{"formula": "Hg7Zn24GeS32", "sg": "Cm", "xc": "r2SCANh", "cell volume per atom [Å³ per atom]": 21.0}
{"formula": "orthorhombic RbYCdS₃", "sg": "Cmcm", "xc": "r2SCAN+rVV10", "mh* along the lightest direction [m0]": 0.77, "effective hole mass mh* along the direction of largest mass [m0]": 3.68, "absolute VBM offset between spin channels [eV]": 0.00, "separation ΔE between the top valence band and the next lower band at the hole band edge [eV]": 0.04}
{"formula": "orthorhombic Tc₃Fe₁₃(111)", "sg": "Amm2", "xc": "r²SCAN", "specific surface energy [J m⁻²]": 2.57}
{"formula": "Ba4Mg", "sg": "I4/mmm", "xc": "r²SCAN", "theoretical energy gap [eV]": 0.00}
{"formula": "tetragonal Ni₂PtSi", "sg": "P4/mbm", "xc": "r²SCAN", "G [GPa]": 101, "Young's modulus E [GPa]": 266}
{"formula": "tetragonal AgCuZnSiTe₄", "sg": "I-4", "case": "neutral copper vacancy (V_Cu), Cu-rich regime", "xc": "r2SCAN+rVV10", "formation energy E_f [eV]": -0.01}
{"formula": "cubic MnFe₆₄Si₆₃", "sg": "Pm-3m", "xc": "r²SCAN", "remark": "the magnetic order is undecided", "maximum atomic magnetic moment μ_max [μB]": 3.37, "μ0M [T]": 0.04, "magnitude of the spin polarization at the Fermi level [%]": 23}
{"formula": "SrGd2O4", "sg": "Pnma", "case": "interstitial Cd", "xc": "r²SCAN", "V(host + one Cd atom) − V(host) [Å³]": 25.3, "net cell magnetic moment change ΔM for one added Cd atom [μB]": 0.00}
{"formula": "rhombohedral Cs₆SeI₄", "sg": "R-3c", "xc": "r2SCAN+rVV10", "volumetric mass density [g/cm³]": 3.98, "decomposition energy (negative if stable) [meV/atom]": 57, "crystal binding energy relative to isolated atoms [eV per atom]": 2.81}
{"formula": "AgBiW2O8", "sg": "C2/m", "xc": "r²SCAN", "high-frequency dielectric constant ε∞ (r2SCAN)": 5.20}
{"formula": "tetragonal TaVO₄", "sg": "I4₁md", "xc": "HSE", "theoretical smallest direct band-gap energy Eg,dir [eV]": 2.81}
{"formula": "Sc3ReSi3", "sg": "Pnma", "xc": "r²SCAN", "cell volume per atom [Å³ per atom]": 17.2}
{"formula": "TmFe4Si2", "sg": "Pnnm", "xc": "r²SCAN", "remark": "4f moments left out; the magnetic order is undecided", "maximum atomic magnetic moment μ_max [μB]": 2.53, "μ0M [T]": 1.08, "magnitude of the spin polarization at the Fermi level [%]": 33, "energy gain of the FM state over the most stable alternative spin configuration [meV per magnetic atom]": 1}
{"formula": "orthorhombic nickel phosphate (Ni₃(PO₄)₂)", "sg": "Cmce", "xc": "r2SCAN+U", "ΔEf [eV per atom]": -1.97}
{"formula": "tetragonal Ni₁₂CuGe₃", "sg": "P4/mmm", "xc": "r²SCAN", "B0 [GPa]": 210}
{"formula": "cubic La₃Hg", "sg": "Pm-3m", "xc": "r2SCAN, for its lowest face", "γs [J m⁻²]": 0.74, "workfunction ϕ [eV]": 2.80}
{"formula": "triclinic K₄HfO₄", "sg": "P-1", "xc": "HSE", "theoretical smallest direct band-gap energy Eg,dir [eV]": 4.42, "theoretical band-gap energy (incl. SOC) [eV]": 4.36}
{"formula": "rhombohedral Sr₄CaO₅", "sg": "R-3m", "xc": "a fit to the RPA's screening (on r2SCAN's bands)", "inverse screening length [Å⁻¹]": 1.39}
{"formula": "tetragonal Ta₁₁V₄", "sg": "P4₂/mnm", "case": "interstitial beryllium (Beᵢ)", "xc": "r²SCAN", "binding energy of a single interstitial Be atom [eV]": -1.93, "V(host + one Be atom) − V(host) [Å³]": 10.4, "net cell magnetic moment change ΔM for one added Be atom [μB]": 0.00}
{"formula": "tetragonal YFe₄Al₈(110)", "sg": "I4/mmm", "xc": "r²SCAN", "remark": "on the Fe side of (110), nearest to Fe, at a higher saddle than the lowest, with the bond at 1.28 Å", "r2SCAN TS energy for H₂O dissociation relative to the gas-phase molecule and clean surface [eV]": -0.29}
{"formula": "orthorhombic calcium tantalum oxynitride (CaTaO₂N)", "sg": "Pna2₁", "xc": "HSE", "theoretical smallest direct band-gap energy Eg,dir [eV]": 3.11, "volumetric mass density [g/cm³]": 7.21, "decomposition energy (negative if stable) [meV/atom]": 51, "experiment": "CaTaO2N (alloy, Pnma): band gap 2.6 eV"}
{"formula": "rhombohedral MgHgO₂", "sg": "R-3m", "xc": "an optimally tuned hybrid with spin-orbit coupling", "theoretical energy gap [eV]": 3.61}
{"formula": "tetragonal Hf₂Pt₃", "sg": "I4/mmm", "xc": "r²SCAN", "G [GPa]": 69, "Young's modulus E [GPa]": 186}
{"formula": "Fe2TiGa", "sg": "Fm-3m", "case": "neutral Fe vacancy, Fe-rich", "xc": "r²SCAN", "formation energy E_f [eV]": -0.14}
{"formula": "trigonal Mg₄O₃(OH)₂", "sg": "P-3m1", "xc": "r2SCAN+rVV10", "net spin moment [μB per atom]": 0.00}
{"formula": "monoclinic aluminum telluride (Al₂Te₃)", "sg": "Cc", "xc": "r2SCAN+rVV10", "cell volume per atom [Å³ per atom]": 31.7}
{"formula": "tetragonal Zn₄SeS₃", "sg": "I-42m", "xc": "HSE", "theoretical energy gap [eV]": 3.00}
{"formula": "CuScW2O8", "sg": "C2/c", "xc": "r²SCAN", "cell volume per atom [Å³ per atom]": 11.4}
{"formula": "tetragonal In₄AsTe₃", "sg": "I4/mmm", "case": "face: (1 1 2)", "xc": "r2SCAN+rVV10", "area-weighted mean surface energy from the Wulff construction [J m⁻²]": 0.43, "dominant facet family's share of the equilibrium crystal shape (ECS) area [%]": 49, "flatness of the Wulff polyhedron": 1, "elongation of the Wulff shape": 1.08, "Wadell sphericity of the Wulff polyhedron": 0.91, "nanoparticle formation energy (size 5 nm) [eV per atom]": -0.230}
{"formula": "rhombohedral Bi₂Sb₂Te₃", "sg": "R-3m", "xc": "r2SCAN+rVV10", "volumetric mass density [g/cm³]": 7.37, "decomposition energy (negative if stable) [meV/atom]": 14, "crystal binding energy relative to isolated atoms [eV per atom]": 2.78, "total density of states (TDOS) at EF [per eV per atom]": 0.02}
{"formula": "cubic Nb₃Mo", "sg": "Pm-3n", "xc": "r²SCAN", "cell volume per atom [Å³ per atom]": 17.7}
{"formula": "orthorhombic Sc₄ZrN₅(010)", "sg": "Immm", "xc": "r²SCAN", "remark": "on (010), with the saddle 0.07 eV below the gas", "NH₃ dissociation barrier starting from the gas-phase molecule at the r2SCAN level [eV]": 0.00}